{"compound": "HfNbPtS6", "space_group": "P3m1", "system": "under uniaxial strain of +2% in the [11-20] direction", "method": "r2SCAN+D3(BJ)", "electronic density of states near the Fermi level (within about 0.2 eV) [states/eV per atom]": 0.267, "E_strain [meV atom⁻¹]": 3.648, "uniaxial tensile stress (negative in compression) [GPa]": 2.972}
{"compound": "Mg4ZnS5", "space_group": "R3m", "method": "HSE03", "theoretical minimum direct band gap [eV]": 3.648}
{"compound": "PbGe3O8", "space_group": "C2/m", "system": "same cell size and shape as SnGe3O8", "method": "DFT-PBEsol", "hole effective mass (harmonic mean over directions) [m₀]": 1.361}
{"compound": "Au3PTe2S2", "space_group": "Pc", "method": "DFT-PBEsol", "theoretical minimum direct band gap [eV]": 0.449}
{"compound": "Li2CrF4", "space_group": "C2/m", "method": "hybrid DFT (HSE06)", "theoretical band-gap energy [eV]": 4.32}
{"compound": "TeO3", "space_group": "R-3c", "method": "PET-MAD-S 1.6 (machine-learned potential)", "volume [A^3/atom]": 11.6, "experiment": "volume = 11.35 Å³/atom (diffraction)"}
{"compound": "SnSi2O6", "space_group": "C222", "method": "DFT-PBEsol", "remark": "doubtful", "hole effective mass (harmonic mean over directions) [m₀]": 1.936}
{"compound": "SrGeS3", "space_group": "Pm-3m", "method": "hybrid DFT (HSE06)", "E_form [eV/atom]": -0.75}
{"compound": "Cs2Mg2Zn6As3P3", "space_group": "C2", "system": "ordered, space group C2, 73% unlike pairs", "method": "DFT-PBEsol", "E_form [eV/atom]": -0.38}
{"compound": "C2H7N3S2", "space_group": "P-1", "system": "at 3 GPa", "method": "SOGGA", "remark": "doubtful: the cell may not be fully relaxed", "me* [m₀]": 1.49}
{"compound": "Mg3TaSe4", "space_group": "Cmmm", "method": "MACE-MPA-0 (machine-learned potential)", "arithmetic mean of the Voigt and Reuss shear moduli [GPa]": 30.28, "E_Hill [GPa]": 79.56, "Voigt-Reuss-Hill Poisson ratio ν_VRH": 0.314, "polycrystalline longitudinal sound velocity [km/s]": 4.356, "polycrystalline shear wave velocity [km/s]": 2.269, "θD from the mean sound velocity [K]": 278.0}
{"compound": "MgSe2", "space_group": "C2/c", "method": "DFT-PBEsol", "E_form [eV/atom]": -0.73}
{"compound": "BaIn2O4", "space_group": "R-3m", "method": "DFT (LDA)", "E_form [eV/atom]": -2.15}
{"compound": "TiS", "space_group": "P-6m2", "system": "at 4 GPa", "method": "hybrid DFT (HSE06)", "theoretical band-gap energy [eV]": 0.00}
{"compound": "Sr2RuMnO6", "space_group": "I4/m", "method": "CHGNet 0.3.0 (machine-learned potential)", "remark": "not the ground state", "volume [A^3/atom]": 12.5}
{"compound": "In2Ga2Sb3As", "space_group": "R3m", "method": "DFT (LDA)", "remark": "doubtful: it includes the strain energy of another functional's geometry", "E_form [eV/atom]": -0.07}